BiPbBaTlAsF5 (P3m1) was studied in rev-vdW-DF2, where its volume per atom equals 22.8 Å3/atom.

Within r²SCANh, NbGaCd2O6 (P2_1/c) is found to have a volume per atom of 11.2 Å3/atom.

MoZrC2 (R3m) was studied in r²SCAN, where its volume per atom equals 11.6 Å3/atom.

Mo2W3Mg5Sr10O30 (I4/m) was studied in r²SCAN, where its volume per atom equals 12.3 Å3/atom.

Within r²SCAN, B2 TlMg is found to have a volume per atom of 23.9 Å3/atom. Experimentally, it has a volume of 23.88 Å³/atom (diffraction).

Within r²SCAN+rVV10, WNa3Sb3Te2O18 (P321) is found to have a volume per atom of 12.1 Å3/atom.

Within r²SCAN, GaCuSeS (I2_12_12_1) is found to have a volume per atom of 20.1 Å3/atom.

Ga2SiPo (I-42d) was studied in r²SCAN+rVV10, where its volume per atom equals 26.7 Å3/atom.

C15 LaMg2 (Fd-3m) was studied in r²SCAN, where its volume per atom equals 28.3 Å3/atom. Experimentally, LaMg2 (Fd-3m) has a volume of 28.27 Å³/atom (diffraction).

BiAgOS (P4/nmm) was studied in r²SCAN+rVV10, where its volume per atom equals 17.6 Å3/atom.

Within HSE, Cd3PbNa2O6 (P3_112) is found to have a volume per atom of 13.0 Å3/atom.

NaGeN (P63mc) was studied in r²SCAN, where its volume per atom equals 14.3 Å3/atom.

Within r²SCAN, ZnSc8Ti9N18 (R3m) is found to have a volume per atom of 10.3 Å3/atom.

Within r²SCAN+rVV10, ThPbSb (P4/nmm) is found to have a volume per atom of 30.1 Å3/atom.

Within r²SCAN, BeCu6PdNi (I4mm) is found to have a volume per atom of 11.3 Å3/atom.

Ga2As2H2ICl (P3m1) was studied in HSEsol, where its volume per atom equals 22.7 Å3/atom.